Calculated properties

ZrSnS$_{4}$, 2D slab, +2.4% in-plane uniaxial strain perpendicular to the shortest lattice vector, other dimensions fixed by HSE06@PBE => calculated smallest direct gap 1.772 eV
Zn2SeTe [R3m], +1.2% biaxial strain in the (0001) plane by GGA-PBEsol => calculated smallest direct gap 0.457 eV; vs measured: unstrained ZnSe0.5Te0.5 (alloy, F-43m): band gap 2.12 eV
AgS [Pnma] by HSE06@PBE => calculated smallest direct gap 1.689 eV
Mg$_{7}$ZnO$_{8}$ [P2/m, #10], +3.6% shear, axes [100] and [010] by mBJ => calculated smallest direct gap 5.703 eV
LaBiAl2O6 [I-42m], at 1.5 GPa by HSE06+D3(BJ)-ATM => calculated smallest direct gap 3.923 eV
ScGaAl$_{2}$N$_{4}$ [P4mm, #99] by GW (G0W0 from PBE) => calculated smallest direct gap 1.992 eV
ScInN$_{2}$ [P4/mmm, #123], uniaxial strain ε = +0.75% along [001] by GGA-PBEsol => calculated smallest direct gap 0.920 eV
tetragonal ZnF$_{2}$, uniaxial strain ε = -3% along [001] by GW (G0W0 from PBE) => calculated smallest direct gap 7.098 eV; vs measured: unstrained ZnF2 (P42/mnm): band gap 7.0 eV
Cd$_{4}$Mg$_{2}$S$_{3}$Se$_{3}$ [P3m1, #156] by PBE+D3(BJ) => calculated smallest direct gap 1.214 eV
HfSnO4 [Cmmm], +1% biaxial strain in the (001) plane, other dimensions held by GW (G0W0 from PBE) => calculated smallest direct gap 3.743 eV
Pb2SSe [R-3m], on the lattice of Sn2SSe by HSE06 hybrid DFT (remark: doubtful: the step to a band edge, which was taken from another method's bands, may not hold here) => calculated smallest direct gap 0.195 eV; vs measured: unstrained PbS0.5Se0.5 (alloy, Fm-3m): band gap 0.33 eV (300 K)
InAlN$_{2}$ [P3m1, #156] by HSE06@PBE => calculated smallest direct gap 1.643 eV; vs measured: Al0.5In0.5N (alloy, wurtzite, P63mc): optical gap 2.56 eV (film, sputtered on sapphire, degenerate n-type 10^20-10^21 cm-3, Burstein-Moss shifted)